Calculations on TiWCo₉Cu in R3m with EAM (force field) yield a min. optical phonon freq. at Γ (imag. as negative) of 67.07 1/cm. Calculations on VFe2Al in Fm-3m (+1% biaxial strain in the (001) plane, other dimensions held) with PET-OMat-S (machine-learned potential) yield a min. optical phonon freq. at Γ (imag. as negative) of 222.4 1/cm. With PBEsol, we obtain for Ba₂AsH in P4/nmm a min. optical phonon freq. at Γ (imag. as negative) of 36.29 1/cm. With EAM (force field), we obtain for Pt4Au2Ag3 in C2/m a min. optical phonon freq. at Γ (imag. as negative) of 55.57 1/cm. With PET-OMat-S (machine-learned potential), we obtain for Fe₅AlSi₄ in P4/mmm a min. optical phonon freq. at Γ (imag. as negative) of 90.45 1/cm. Calculations on InScB₂N₄ in P3m1 with MACE-MPA-0 (machine-learned potential) yield a min. optical phonon freq. at Γ (imag. as negative) of -36.62 1/cm. Calculations on Ti₃PbO in Pm-3m with SevenNet-0 (machine-learned potential) yield a min. optical phonon freq. at Γ (imag. as negative) of 123.7 1/cm. With PBEsol, we obtain for Cs2InH5 in P4/mmm a min. optical phonon freq. at Γ (imag. as negative) of 44.77 1/cm, a mean electronic dielectric constant ε∞ of 3.796 and a mean long-wavelength refractive index of 1.948. With SevenNet-0 (machine-learned potential), we obtain for an isolated sheet of GeSeTe (ε_biax = +0.5% in plane) a min. optical phonon freq. at Γ (imag. as negative) of 63.19 1/cm. Calculations on Fe9Co2Pd in P4/mmm with PBEsol yield a min. optical phonon freq. at Γ (imag. as negative) of 134.3 1/cm. Calculations on ZnHgSSe in P3m1 (-1.5% biaxial strain parallel to (10-10)) with PBEsol yield a min. optical phonon freq. at Γ (imag. as negative) of 32.38 1/cm. With rVV10, we obtain for C22H14N2 in P21/c (at 6 GPa) a min. optical phonon freq. at Γ (imag. as negative) of 60.35 1/cm. Calculations on WRu₆Si₅ in Cmmm with PBEsol yield a min. optical phonon freq. at Γ (imag. as negative) of 82.44 1/cm. With r2SCAN, we obtain for Hg₂Zn₅Te₇ in I-4m2 a min. optical phonon freq. at Γ (imag. as negative) of 13.84 1/cm. With PET-OMat-S (machine-learned potential), we obtain for InScSe₂ in P4/mmm a min. optical phonon freq. at Γ (imag. as negative) of 46.64 1/cm. Calculations on BaGe₄O₉ in P321 with r2SCAN yield a min. optical phonon freq. at Γ (imag. as negative) of 51.94 1/cm, a mean electronic dielectric constant ε∞ of 3.240, a mean long-wavelength refractive index of 1.800 and a Δn (ne − no) of -0.020. When it is measured, the refractive index is 1.783 (at 589 nm, along c, polarizing microscope).